Computed values

At the LDA level, the (100) surface of orthorhombic CN4Si2 (#41) (film 8.3 angstroms in thickness) shows an ionization energy of 6.8 eV. According to GGA-PBE, the (110) surface of cubic double perovskite Ba2NbO6Y (film 6.0 angstroms in thickness) has an ionization energy of 5.0 eV. According to SCAN, the (11-20) surface of trigonal AlAsIn2P2 (#156) (film 8.2 angstroms in thickness) has an ionization energy of 5.5 eV. According to HSE06@PBE, the (010) surface of monoclinic AlAs3GaIn (#8) (film 8.2 angstroms in thickness) has an ionization energy of 5.4 eV. At the GGA-PBE level, the (110) surface of tetragonal AlGaN3Sc (#107) (film 6.5 angstroms in thickness) shows an ionization energy of 4.1 eV. According to revPBE+D3(BJ), the (110) surface of InN (F-43m) (8.8 Å film) has an ionization energy of 5.0 eV. At the HSE level, the (001) surface of monoclinic O4TiZr (#13) (film 5.1 angstroms in thickness) shows an ionization energy of 6.9 eV. According to GGA-PBEsol, a sheet of Sn2GeS2Se4 (remark: doubtful) has an ionization energy of 5.7 eV. Measurements on the (110) surface of ZnS (F-43m) find an ionisation energy of 7.5 eV ((110) face, photoemission). According to PBEsol+D3, the (110) surface of zinc-blende ZnS (F-43m) (3.9 Å film) has an ionization energy of 6.2 eV. According to GGA-PBE, the (11-20) surface of trigonal GeS6SrTe (#149) (film 12.7 angstroms in thickness) (remark: doubtful: the cells may differ in a second way, such as a distortion that only some of them made, so their differences needn't come from the stated change) has an ionization energy of 6.3 eV. According to LDA, the (001) surface of La2SO6 (C2/c) (12.1 Å film) has an ionization energy of 5.1 eV. According to WC, the (001) surface of monoclinic AlO4P (#4) (film 13.5 angstroms in thickness) has an ionization energy of 7.8 eV.